{"compound": "(110)-oriented Fe8Si surface", "space_group": "I4/mmm", "system": "10.3 Å film", "method": "r2SCAN", "work function [eV]": 5.0}
{"compound": "TaSn2S4Se2", "space_group": "C2/m", "system": "sheet, 1 layer", "method": "r2SCAN+D3(BJ)-ATM", "work function [eV]": 5.4}
{"compound": "(110)-oriented La3ZnIn2 surface", "space_group": "P4/mmm", "system": "10.6 Å film", "method": "WC", "calculated band gap [eV]": 0.0}
{"compound": "La2Pt3InGa4", "space_group": "C222", "system": "substitutional Cd impurity at the Ga site (Cd(Ga)) (site 1 of 3), 1 in 12", "method": "HSE06", "density of states within about 0.4 eV of the Fermi level [states/eV per atom]": 0.434}
{"compound": "(110)-oriented Fe3Pt2Pd surface", "space_group": "P4/mmm", "system": "7.6 Å film", "method": "HSE06", "calculated band gap [eV]": 0.0}
{"compound": "FeSi2", "space_group": "Cmce", "method": "HISS+SOC", "calculated widest gap near the Fermi level [eV]": 2.019, "calculated gap between filled and empty levels [eV]": 2.019, "experiment": "band gap 0.85 eV (β, direct)"}
{"compound": "Ruddlesden–Popper Sr3Ti2O7", "system": "substitutional Ir impurity at the Sr site (Ir(Sr)) (9-fold site), 1 in 12", "method": "HISS", "calculated widest gap near the Fermi level [eV]": 2.966, "calculated gap between filled and empty levels [eV]": 2.966, "net spin moment of the cell [μB]": 1, "largest spin moment on one atom [μB]": 0.606, "experiment": "undoped Sr3Ti2O7 (layered perovskite, I4/mmm): band gap 3.2 eV"}
{"compound": "MnAuZn6", "space_group": "P4/mmm", "method": "SevenNet-0 (machine-learned potential)", "remark": "doubtful: it relaxed to a cell whose proportions differ from the given one's by over 8%", "elastic constant C44 [GPa]": 1.79, "Poisson's ratio (Hill average)": 0.471}
{"compound": "MnAu5Zn2", "space_group": "Pbam", "system": "neutral Mn vacancy, 32-atom cell, from the pure elements", "method": "r2SCAN+rVV10", "remark": "doubtful: it includes the strain energy of another functional's geometry", "formation energy [eV]": 1.0}
{"compound": "HfPd5In4", "space_group": "P4/mmm", "system": "(110) surface, 7.0 Å film", "method": "HISS", "calculated band gap [eV]": 0.0}
{"compound": "1T-ZrTe2", "space_group": "P-3m1", "system": "substitutional Ti impurity at the Zr site (Ti(Zr)), 11.1% Ti", "method": "LDA", "density of states within about 0.4 eV of the Fermi level [states/eV per atom]": 0.356}
{"compound": "zircon ScVO4", "system": "substitutional As impurity at the vanadium site (As(V)), 1 in 8", "method": "PBEsol", "calculated widest gap near the Fermi level [eV]": 2.761, "calculated gap between filled and empty levels [eV]": 2.761, "experiment": "undoped ScVO4 (I41/amd): optical gap 3.49 eV (77 K, lowest band of the luminescence excitation spectrum)"}
{"compound": "PtBi2", "space_group": "Pnnm", "method": "SevenNet-l3i5 (machine-learned potential)", "formation energy [eV/atom]": -0.3}
{"compound": "α-Ti", "space_group": "P63/mmc", "system": "(10-11) surface, 19.8 Å film", "method": "HSE06", "calculated band gap [eV]": 0.0, "experiment": "bulk Ti (P63/mmc): band gap 0 eV (a metal, no gap)"}
{"compound": "PdAu3In", "space_group": "Cmcm", "method": "r2SCAN+SOC", "density of states within about 0.2 eV of the Fermi level [states/eV per atom]": 0.310}
{"compound": "Nb2RhCo2", "space_group": "P4/mbm", "system": "(100) surface, 13.5 Å film", "method": "PBEsol", "work function [eV]": 4.2}